Computed values

| Formula | Symmetry | System | Functional | Remark | Result | experiment |
|---|---|---|---|---|---|---|
| distrontium stannate (Sr2SnO4) | P42/ncm, tetragonal | - | MS2 | - | hole eff. mass (directional harmonic avg.) 1.881 m_0 | - |
| beta-O | R-3m | - | HSE06+D3(BJ) | - | maximum atom-resolved spin moment 0.831 Bohr magnetons; energy difference ΔE with respect to the C2/m phase 3.46 meV per atom | - |
| K2NaSnOF5 | I4mm, tetragonal | - | HSE06+BSE | - | electron–hole binding energy of the lowest direct excitonic state 2.034 eV; energy of the lowest optically active exciton 2.619 eV; refractive index at λ = 589 nm from the Bethe–Salpeter equation 1.613 | - |
| Hf2NbGe2 | P4/mbm, tetragonal | - | r²SCAN | - | ΔE_f -0.75 eV per atom | - |
| GeSi4C | Imm2, orthorhombic | uniaxial strain ∥ [010]: +1.6% | GFN1-xTB (tight binding) | - | ΔE vs. the undeformed cell 2.138 meV per atom; uniaxial stress (tension positive) 2.316 GPa | - |
| HfNbSe2Te2 | C2/m, monoclinic | (100) biaxial strain, ε_∥ = +1%, ε_⊥ = 0 | rev-vdW-DF2 | - | density of states within about 0.2 eV of the Fermi energy 0.508 states/eV per atom; ΔE vs. the undeformed cell 1.749 meV per atom; average in-plane normal stress (+ tensile, − compressive) 1.161 GPa | - |
| C6H8N2O2S | P21/c, monoclinic | - | r2SCAN+D3(BJ) | doubtful | CBM effective mass 1.89 m_0 | - |
| yttrium(III) phosphate (YPO4) | P6222, hexagonal | - | HSE06 | - | calculated smallest direct gap 6.302 eV | YPO4 (I41/amd): optical gap = 8.55 eV (powder, 7 K, exciton peak in VUV luminescence excitation spectrum) |
| Ni3In | P63/mmc, hexagonal | 4 GPa | BEEF-vdW | - | density of states within about 0.2 eV of the Fermi energy 1.081 states/eV per atom; spin polarization near the Fermi level -42.26 %; maximum atom-resolved spin moment 0.169 Bohr magnetons | - |
| CoAg2Sn4 | C2/m, monoclinic | same cell size and shape as PdAg2Sn4 | r2SCAN+rVV10 | - | density of states within about 0.2 eV of the Fermi energy 0.334 states/eV per atom | - |
| Cu2CdSnTe4 | Aem2 | - | r²SCAN | - | compression modulus 46 GPa | - |
| ordered Si1.5Ge0.5C3 | Cm, monoclinic | uniaxial strain ∥ [100]: -1.2% | SevenNet-0 (machine-learned potential) | - | ΔE vs. the undeformed cell 1.340 meV per atom; uniaxial stress (tension positive) -3.709 GPa | - |